DFT results

compound & space group & system & lab value & method & remark & top optical phonon [cm⁻¹] \\
\hline
ordered Sc$_{0.75}$Al$_{0.25}$N & P4/mmm, tetragonal & - & - & PET-OMat-S (machine-learned potential) & without LO-TO splitting & 742 \\
ordered Si$_{0.5}$Ge$_{0.5}$ & P1, triclinic & - & Si0.5Ge0.5 (diamond-type random alloy, Fd-3m): highest zone-centre phonon 490 cm⁻¹ (film, 300 K, Raman scattering) & GGA-PBE & without LO-TO splitting & 431 \\
Ni$_3$Sb$_2$PBr & C2, monoclinic & - & - & MACE-MPA-0 (machine-learned potential) & without LO-TO splitting & 345 \\
trigonal barium disilicide & - & -1.5% (0001) biaxial strain & BaSi2 (orthorhombic, Pnma): highest zone-centre phonon 486 cm⁻¹ (film, Raman microscopy) & GGA-PBE & without LO-TO splitting & 415 \\
1T-PtS2 & P-3m1 & on the lattice of PtSe2 & PtS2 (P-3m1): highest zone-centre phonon 343 cm⁻¹ (film, Raman) & PBE+D3(BJ) & without LO-TO splitting & 303 \\
FeMnB$_2$ (iron manganese boride) & I-4m2, tetragonal & - & - & MACE-MPA-0 (machine-learned potential) & without LO-TO splitting & 781 \\
ordered Hf$_{0.5}$Zr$_{0.5}$N & P4/mmm, tetragonal & - & - & r²SCAN & without LO-TO splitting & 516 \\
SnSi$_2$ (tin silicide) & I-4m2, tetragonal & -0.8% (110) biaxial strain & - & PET-MAD-S 1.6 (machine-learned potential) & without LO-TO splitting & 447 \\